DFT results

PBE gives Ta4NbVC2N4 (space group P3m1, no. 156) a volume of 10.8 Å³/atom.

MACE-MPA-0+D3(BJ) (machine-learned potential) predicts that InGaSe2 (space group R3m, no. 160) has a volume of 27.1 Å³/atom.

r2SCAN predicts that Ca2As5P (space group Cm, no. 8) has a volume of 22.9 Å³/atom.

PET-OMat-S (machine-learned potential) predicts that In5AlAs6 (space group Pmm2, no. 25) has a volume of 28.5 Å³/atom.

r2SCAN predicts that TaNbC2 (space group R-3m) has a volume of 11.2 Å³/atom.

LDA gives Y2O3 (space group R-3c) a volume of 13.8 Å³/atom. Experimentally, Y2O3 (Ia-3) has a volume of 14.81 Å³/atom (diffraction).

PBEsol gives RuNi3 (space group Pmmn, no. 59) a volume of 11.1 Å³/atom.

PET-MAD-S 1.6 (machine-learned potential) predicts that TaNbN (space group P1, no. 1) has a volume of 13.4 Å³/atom.

MACE-MPA-0 (machine-learned potential) predicts that SnGeTi2O8 (space group Pmmm, no. 47) has a volume of 11.0 Å³/atom.

PET-OMat-S (machine-learned potential) predicts that titanium monoboride (space group Pnma, no. 62) has a volume of 10.7 Å³/atom. When it is measured, the volume is 10.67 Å³/atom (diffraction).

Tersoff (force field) gives Si3Ge (space group Cc, no. 9) a volume of 19.0 Å³/atom.

PET-MAD-S 1.6 (machine-learned potential) predicts that tin disulfide (space group I-42d, no. 122) has a volume of 28.2 Å³/atom.

PW91 predicts that zinc-blende tin carbide has a volume of 16.6 Å³/atom.

SevenNet-l3i5 (machine-learned potential) predicts that Sr5CaNb2O8 (space group I4/mmm) has a volume of 15.3 Å³/atom.

MACE-MPA-0 (machine-learned potential) gives Ni3In2Bi2 (space group C2/m, no. 12) a volume of 19.8 Å³/atom.

Stillinger-Weber (force field) predicts that Cd6SeS5 (space group Cm, no. 8) has a volume of 25.3 Å³/atom.